Within r²SCAN, FeGe2 in Pmmm is found to have a site magnetic moment (max.) of 1.95 μ_B, a μ<sub>0M</sub> of 0.45 T, an absolute value of the spin polarization at E<sub>F</sub> of 14 % and a min(E<sub>non</sub>-FM) − E<sub>FM</sub> of 10.1 meV per magnetic atom. Measurements on FeGe2 (I4/mcm) find an ordered moment of 1.2 μB (for Fe).